First-principles data

compound	space group	system	measured	functional	volume [Å³/atom]
Ir3Ru3MoTi	No. 99	-	-	r²SCAN	14.3
In16Ni4Pt3Nd2	No. 65	-	-	PBE	21.8
wurtzite CdTe	P63mc	+2% biaxial strain in the (11-20) plane	unstrained CdTe (F-43m): volume = 34.01 Å³/atom (diffraction)	PBEsol	34.9
AlCr2B2	No. 65	-	-	PET-OMat-S (machine-learned potential)	9.4
FeCu5Se6	No. 156	(0001) plane strained biaxially by +3%	-	PBEsol	19.4
CaMnAsBi	I4/mmm	+1.5% biaxial strain in the (001) plane	-	MACE-MPA-0 (machine-learned potential)	25.4
Rh5Mo	No. 8	-	-	PET-OMat-S (machine-learned potential)	14.3
AlGa2P3	No. 156	-	-	GFN1-xTB (tight binding)	22.1
CuAu-ordered Ga2AsSb	P-4m2	+1% uniaxial strain along [001]	-	PW91	27.4
CrNb4CN4	No. 160	-	-	PBE	10.5
Cs2HgF4	I4/mmm	at 2 GPa	-	r²SCAN	21.4
TiMoCo	Ima2	+1.2% biaxial strain in the (100) plane	-	PET-OMat-S (machine-learned potential)	14.4